Within r2SCAN, Pd5Sr2As3 [Ibam, #72] is found to have an energy of the cheapest swap of two unlike atoms of 0.48 eV. Within r²SCAN+rVV10, CuRh2Ti (111) [P4/mmm, #123] is found to have a work function of 4.91 eV. Within r2SCAN, an interstitial B atom in TiHf2N3 [I4/mmm, #139] is found to have a change of the cell's net moment with one B atom added of 0.00 μB. RhAgTe4 [P2_1/c, #14] was studied in r²SCAN+rVV10, where its magnetic moment equals 0.00 μB/atom. tribarium silicate [I4/mcm, #140] (ion: H, by: interstitial, directions: 3) was studied in a search for hops corrected in HSE06 (with a learned potential, which alone relaxed some or all structures), where its migration barrier for interstitial H in all three directions, by HSE06 equals 1.081 eV. UPr7N8 [Fm-3m, #225] was studied in r²SCAN+rVV10 (remark: 4f moments left out), where its magnetic moment equals 0.08 μB/atom. Within HSE06, Bi4Ag3Ac3 [I-43d, #220] is found to have a theoretical band gap of 0.87 eV. Within HSE06, as a correction to r²SCAN+rVV10, the (010) surface of SrZrO3 [Pnma] is found to have an ionisation energy by HSE06 of 5.85 eV and an electron affinity by HSE06 at the most stable face of 0.51 eV. Within r2SCAN, RaIr2O6 [P-31m] is found to have a shear modulus of 33 GPa and a Young's modulus of 90 GPa. Within r2SCAN, Al2CaSe2S2 [Fddd, #70] is found to have a formation energy of -1.52 eV/atom. A P atom occupying a S lattice site in Ga2Ag2SeS3 [C2, #5] was studied in r²SCAN, against HSE06's band edges, where its defect's deepest level, from the nearer band edge equals 0.99 eV, its defect's acceptor level, above the valence-band top equals 1.04 eV, its defect's classical barrier to capture equals 1.12 eV and its peak energy of the acceptor's emission equals 0.87 eV. Within r2SCAN, MgZn2N2 [P-3m1] is found to have a bulk modulus of 144 GPa. Within r2SCAN, Hg2CuBSe4 [I-4, #82] is found to have a formation energy of -0.21 eV/atom. Within r²SCAN+U, MoFeCa2O6 [P2_1/c, #14] is found to have a bulk modulus of 149 GPa. Within G0W0 with spin-orbit coupling, GeAs4Se8 [F-43m, #216] is found to have a theoretical band gap of 0.91 eV. A neutral vacancy on the O sublattice in YGdO2 [P6_3/mmc, #194] (O-rich) was studied in r2SCAN, where its formation energy equals 6.86 eV. Within PBEsol, the (310) surface of antiperovskite Sc3AlC [Pm-3m] is found to have a surface energy of 1.91 J/m2. KSrNb2O6 [P4/mmm] was studied in r2SCAN, where its bulk modulus equals 194 GPa. Within r2SCAN, Co3Mn4 (11-20) [R-3, #148] is found to have a surface energy of 2.49 J/m2. orthorhombic calcium titanium oxide (100) [Pnma, #62] was studied in r²SCAN+U+rVV10, where its surface energy equals 1.40 J/m2. Within HSE06, wurtz-kesterite ZnAg2SiS4 is found to have a theoretical least direct gap of 3.11 eV. In experiments on it, the optical gap is 3.28 eV (at an unstated temperature, by diffuse reflectance spectroscopy). PtZrGe [Pnma, #62] was studied in r2SCAN, where its volume equals 17.1 Å³/atom. In the lab, it shows a volume of 16.91 Å³/atom (295 K, diffraction). Within r²SCAN+rVV10, Ga16Ru7Sc6 [Fm-3m, #225] is found to have a formation energy of -0.56 eV/atom. Within r²SCAN+rVV10, ScSiTe3 [P-31m, #162] is found to have a formation energy of -0.80 eV/atom. Sn2Te3 [R-3m] was studied in HSE06, where its theoretical band gap equals 0.00 eV. Within optB86b-vdW, Cu2Te3 (113) [C2/m, #12] is found to have a work function of 4.93 eV. Sr3Ru2O9 [P-1] was studied in r2SCAN, where its formation energy equals -2.01 eV/atom. An interstitial C atom in ZrYO3 [C2, #5] was studied in the study of a defect (r²SCAN, against HSE06's band edges), where its defect's formation energy in mid-gap, under the growth that favours it equals 1.93 eV and its interstitial's formation energy in mid-gap, from its element equals -0.14 eV. α-strontium monoaluminate was studied in DD-r²SCANH with spin-orbit coupling, where its theoretical band gap equals 8.08 eV. Experimentally, it has a band gap of 6.5 eV. Within r2SCAN, K2SnSb2Se6 [P-3] is found to have an electronic permittivity by r2SCAN of 7.05. Within HSE06+D3, TmBiTe3 [R3m] is found to have a formation energy of -0.92 eV/atom. Within r²SCAN+rVV10, In2SiS3 [P-1, #2] is found to have a bulk modulus of 19 GPa.